Simulation summary

| Compound | Symmetry | Case | Functional | Remark | Result | measured |
|---|---|---|---|---|---|---|
| Cs4SnS4 | P-43m, no. 215 | - | HSE06@PBE | - | computed widest gap near the Fermi level 3.202 eV; computed gap between filled and empty levels 3.202 eV | - |
| chalcopyrite ZnSnP2 | I-42d | Sb substituting for Sn, 1 in 8 | r2SCAN | - | computed widest gap near the Fermi level 0.590 eV; computed gap between filled and empty levels 0.000 eV | ZnSnP2 (chalcopyrite, I-42d): band gap 1.45 eV (300 K, direct, undoped) |
| ordered Cd0.5Zn0.5Te | P3m1, no. 156 | - | LDA | - | computed widest gap near the Fermi level 0.504 eV; computed gap between filled and empty levels 0.504 eV | - |
| CdMgBr2I2 | Pmm2 | Te substituting for I (next to 2 Cd), 1 in 8 | PBE+D3(BJ) | - | computed widest gap near the Fermi level 1.508 eV; computed gap between filled and empty levels 0.265 eV | - |
| Si3C5 | P-43m | - | HSE06@PBE | - | computed widest gap near the Fermi level 2.276 eV; computed gap between filled and empty levels 2.276 eV | - |
| Zn6S4SeTe | P3m1, no. 156 | neutral S interstitial, 36-atom cell | HSE06@PBE | - | computed widest gap near the Fermi level 1.618 eV; computed gap between filled and empty levels 1.618 eV | - |
| In2Al3P2As3 | Cm | neutral Al-on-As antisite (next to 3 Al and 1 In), 30-atom cell | LDA | doubtful: the moment doesn't fit the electron count, so bands are partly filled on this k-mesh | computed widest gap near the Fermi level 0.332 eV; computed gap between filled and empty levels 0.000 eV | - |
| hexagonal GaP | - | neutral Li interstitial, 36-atom cell | PBE+D3 | - | computed widest gap near the Fermi level 1.311 eV; computed gap between filled and empty levels 0.000 eV | GaP (P63mc): band gap 2.19 eV (nanostructure, film, 10 K, photoluminescence excitation) |
| Zr3Si3N8 | R3, no. 146 | - | PBE0@PBE | - | computed widest gap near the Fermi level 4.553 eV; computed gap between filled and empty levels 4.553 eV | - |
| ordered PbS0.5Se0.5 | P4/mmm, no. 123 | As substitutional on S, 10% As | MS2 | - | computed widest gap near the Fermi level 0.236 eV; computed gap between filled and empty levels 0.000 eV | undoped PbS0.5Se0.5 (alloy, Fm-3m): band gap 0.33 eV (300 K) |
| Ge2Si5 | Cm, no. 8 | neutral Ge on the Si site (site 2 of 10), 42-atom cell | HSE06 | doubtful: the step to a band edge, which was taken from another method's bands, may not hold here | computed widest gap near the Fermi level 1.229 eV; computed gap between filled and empty levels 1.229 eV | - |
| 2H-SnS2 | P-3m1 | Al substituting for Sn, under -2.4% of biaxial strain in the (0001) plane, 11.1% Al | PBE+D3(BJ) | doubtful | computed widest gap near the Fermi level 1.319 eV | undoped SnS2 (CdI2 type, P-3m1): band gap 2.21 eV (indirect, optical absorption) |